Q: What does DFT (PBEsol) give for CoPdSi<sub>2</sub> (space group P2<sub>1</sub>, No. 4) (-1.5% uniaxial strain along [010])?
A: The computed band gap is 0.00 eV.

Task: estimate the TPSS result for Mn<sub>3</sub>PtO (space group P-4m2, No. 115) (remark: doubtful).
Answer: computed band gap 0.00 eV

Task: estimate the HSE06 hybrid DFT result for AlB2N3 (space group Fmm2).
Answer: computed band gap 3.55 eV

Q: What does PBE0@PBE give for Cd<sub>2</sub>HgZnTe<sub>4</sub> (space group P3m1, No. 156)?
A: The computed band gap is 1.72 eV.

Q: What does HSE06 hybrid DFT give for Cs<sub>3</sub>CdBr<sub>5</sub> (space group I4/mcm, No. 140)?
A: The computed band gap is 4.31 eV.

Task: estimate the HSE06@PBE result for β-Ge3N4 (space group P63/m) (+1.6% uniaxial strain along [0001]).
Answer: computed band gap 3.13 eV

Task: estimate the DFT (PBEsol) result for InGa<sub>3</sub>PAs<sub>3</sub> (space group Pm, No. 6) (-2.25% uniaxial strain along [010], other dimensions held) (remark: doubtful: the gap is so narrow that the bands may be crossed or inverted).
Answer: computed band gap 0.14 eV

Q: What does HSE06@PBE give for SrMgSe2 (space group R-3m) (+1.5% biaxial strain in the (0001) plane, other dimensions held)?
A: The computed band gap is 3.09 eV.

Q: What does DFT (PBE) give for YInN<sub>2</sub> (space group R-3m, No. 166)?
A: The computed band gap is 1.45 eV.

Task: estimate the HSE06 hybrid DFT result for 3C-SiC (space group F-43m).
Answer: computed band gap 2.24 eV
When it is measured, the band gap is 2.3 eV (3C, indirect).

Task: estimate the HSE06@PBE result for HfO<sub>2</sub> (hafnia) (space group P4<sub>2</sub>/nmc, No. 137) (-1.2% biaxial strain in the (001) plane).
Answer: computed band gap 6.44 eV
As measured, HfO2 (phase not stated) has a band gap of 6.0 eV (gate dielectric).

Task: estimate the HSE06 hybrid DFT result for WMoO<sub>6</sub> (space group Amm2, No. 38).
Answer: computed band gap 1.21 eV

Task: estimate the GW (G0W0@PBE) result for Nowotny–Juza lithium zinc phosphide (on the lattice of LiZnAs).
Answer: computed band gap 1.95 eV
Measurements on unstrained LiZnP (F-43m) find a band gap of 2.04 eV (optical measurement at room temperature).

Q: What does DFT (PBE) give for EuCo2Al9 (space group P6/mmm) (at 15 GPa)?
A: The computed band gap is 0.00 eV.

Task: estimate the vdW-DF-cx result for SrZrO2Br2 (space group P4mm) (on the lattice of CdZrO2Br2).
Answer: computed band gap 2.01 eV

Q: What does DFT (PBE) give for a 2D sheet of MoReS<sub>4</sub> (+0.75% biaxial strain in its plane)?
A: The computed band gap is 0.00 eV.

Task: estimate the RPBE result for HfMoN<sub>2</sub> (space group P-3m1, No. 164).
Answer: computed band gap 0.00 eV

Q: What does PBE0 give for YAl2GaN4 (space group Cmmm)?
A: The computed band gap is 3.73 eV.

Q: What does HSE06@PBE give for Cs<sub>3</sub>Sb<sub>2</sub>I<sub>9</sub> (cesium antimony iodide) (space group P-3m1, No. 164) (+0.8% biaxial strain in the (0001) plane)?
A: The computed band gap is 2.03 eV.
In experiments on unstrained Cs3Sb2I9 (2D layered, P-3m1), the band gap is 2.04 eV (approximate).

Task: estimate the PBE0@PBE result for MgZnTe<sub>2</sub> (space group R3m, No. 160).
Answer: computed band gap 2.87 eV

Q: What does HSE06@PBE give for KLiTa2O6 (space group R3)?
A: The computed band gap is 4.68 eV.

Q: What does DFT-LDA give for Bi<sub>4</sub>TeSe<sub>3</sub> (space group R-3m, No. 166) (-1% biaxial strain in the (0001) plane)?
A: The computed band gap is 0.00 eV.

Q: What does DFT-LDA give for Nb<sub>2</sub>AgCu (space group P4mm, No. 99)?
A: The computed band gap is 0.00 eV.

Q: What does DFT (PBE) give for Ga<sub>5</sub>AlN<sub>6</sub> (space group P3m1, No. 156)?
A: The computed band gap is 1.89 eV.